Calculated properties

Mn10FeOs (P1)
functional: r2SCAN
volume per atom: 10.7 A^3/atom

Zr₃CoAl₃Sn₂ (P6̄2m)
functional: r2SCAN
volume per atom: 19.0 A^3/atom

LaCo₂P₂ (P4/nmm)
functional: r2SCAN
volume per atom: 15.1 A^3/atom

ZrNbMn₄ (P3̄m1)
functional: HISS
remark: doubtful: the cells may be in different spin or electronic states, so their differences needn't come from the stated change
volume per atom: 18.3 A^3/atom

Ag₉Cu (P2/m)
functional: r2SCAN
volume per atom: 16.7 A^3/atom

AsP₃Te₆ (Cm)
functional: vdW-DF3-opt1
volume per atom: 26.1 A^3/atom

YZr3Cu2 (P4mm)
functional: PET-OMat-S (machine-learned potential)
volume per atom: 20.5 A^3/atom

Ca₂CdO₃ (Immm)
functional: PBEsol
volume per atom: 13.3 A^3/atom

CaPtGeSi2 (I4mm)
functional: MACE-MPA-0 (machine-learned potential)
volume per atom: 18.7 A^3/atom

Ru₃PtGa₄ (R3̄m)
functional: r2SCAN
volume per atom: 13.7 A^3/atom

WGe₂ (Cmcm)
functional: PET-OMAD-S (machine-learned potential)
volume per atom: 15.1 A^3/atom

Ca2PdRh3Ge2P2 (C2)
functional: r2SCAN
volume per atom: 17.0 A^3/atom

Co₂Pt₄Ni₃ (C2/m)
functional: r2SCAN
volume per atom: 13.1 A^3/atom

Zr3Cr2N5 (C2/m)
functional: r2SCAN
volume per atom: 10.9 A^3/atom

β-W
functional: PET-OMAD-S (machine-learned potential)
volume per atom: 15.9 A^3/atom
expt.: volume 16.42 Å³/atom (diffraction)

BaTiV₂O₈ (C2/m)
functional: r2SCAN
volume per atom: 15.3 A^3/atom